Calculations on Al6GaP4As3 in R3m with DFT (r2SCAN) yield a calculated VBM–CBM gap of 1.4 eV. Calculations on AuBO2 in Cc, #9 with hybrid DFT (HSE06) yield a calculated VBM–CBM gap of 2.3 eV. Calculations on TaNb3C2N2 in P3m1, #156 with HSE12+SOC yield a calculated VBM–CBM gap of 0.0 eV. With DFT (PBEsol), we obtain for MoGeC2 in P3m1, #156 a calculated VBM–CBM gap of 0.0 eV. With hybrid DFT (HSE06), we obtain for CsNaHgF6 in P3m1, #156 a calculated VBM–CBM gap of 0.0 eV. Calculations on lautite (CuAsS) with hybrid DFT (HSE06) (remark: doubtful) yield a calculated VBM–CBM gap of 0.6 eV. With DD-PBE0, we obtain for Cd5HgZn2S8 in P3m1 (on the lattice of Cd5HgZn2Se8) a calculated VBM–CBM gap of 1.5 eV. Calculations on Lu6NbO12 in R-3 with hybrid DFT (HSE06) yield a calculated VBM–CBM gap of 0.0 eV. Calculations on MgHg2Be3S6 in Cm, #8 with r2SCAN50 yield a calculated VBM–CBM gap of 5.1 eV. Calculations on ScCo4Zn in F-43m, #216 (+4.5% uniaxial strain along [111], other dimensions held) with DFT (PBEsol) yield a calculated VBM–CBM gap of 0.0 eV. Calculations on ordered MgSb0.5As1.5 in C2, #5 with HSE12s yield a calculated VBM–CBM gap of 1.5 eV. Calculations on Cs2Pb2BrCl5 in Cm, #8 with hybrid DFT (HSE06) yield a calculated VBM–CBM gap of 4.0 eV. Calculations on ordered Cs0.5Li0.5Br in P4/mmm, #123 with DFT-LDA yield a calculated VBM–CBM gap of 3.0 eV. With hybrid DFT (HSE06), we obtain for Cu2InBSe4 in I-4, #82 a calculated VBM–CBM gap of 1.8 eV. With hybrid DFT (HSE06), we obtain for Mn3Ag3O4 in R-3m (remark: not the ground state) a calculated VBM–CBM gap of 0.0 eV. Calculations on Pb3CdSSe3 in Imm2 with GLLB-SC yield a calculated VBM–CBM gap of 1.5 eV. With DFT-LDA, we obtain for Ge2SiC in P-4m2, #115 (+2.25% uniaxial strain along [110]) a calculated VBM–CBM gap of 0.0 eV. With WC, we obtain for InGaAl2N4 in P-42m, #111 (+2.4% biaxial strain in the (110) plane, other dimensions held) a calculated VBM–CBM gap of 1.5 eV. Calculations on BaCaTi2O6 in R3, #146 with hybrid DFT (HSE06) yield a calculated VBM–CBM gap of 5.0 eV. Calculations on BeMg3S4 in I-42m, #121 with MS-B86bl yield a calculated VBM–CBM gap of 4.1 eV. With TASK, we obtain for Sn2TiS2Se4 in P-3m1, #164 (-1.5% biaxial strain in the (0001) plane) a calculated VBM–CBM gap of 0.3 eV. Calculations on Cs3Au2Br in Immm, #71 with hybrid DFT (HSE06) yield a calculated VBM–CBM gap of 3.1 eV. With HSE06+D3(BJ), we obtain for GaS in R-3m a calculated VBM–CBM gap of 2.4 eV. Experiment gives GaS (3-layer polytype, R-3m) a band gap of 2.55 eV (film, room-temperature photoluminescence). Calculations on Ge3S2Se4 in P-3m1, #164 with rVV10 yield a calculated VBM–CBM gap of 0.0 eV. With mBJ, we obtain for BeCdSi2P4 in I-4, #82 a calculated VBM–CBM gap of 2.0 eV. Calculations on LaNb2Ru3 in P4/mmm with hybrid DFT (HSE06) yield a calculated VBM–CBM gap of 0.0 eV. With hybrid DFT (HSE06), we obtain for ZrZn7 in Fm-3m a calculated VBM–CBM gap of 0.0 eV. Calculations on Hf3C in Immm, #71 with HSEsol yield a calculated VBM–CBM gap of 0.0 eV. With hybrid DFT (HSE06), we obtain for Co2AlSi2 in P-3m1, #164 (+3% biaxial strain in the (0001) plane) a calculated VBM–CBM gap of 0.0 eV. Calculations on KAgZnS2 in P2/c (on the lattice of KAgCdS2) with hybrid DFT (HSE06) yield a calculated VBM–CBM gap of 2.9 eV. With HISS, we obtain for K2CrH5 in P4/mmm, #123 a calculated VBM–CBM gap of 4.9 eV. Calculations on Zr4WCr in P4/mmm, #123 with hybrid DFT (HSE06) yield a calculated VBM–CBM gap of 0.0 eV.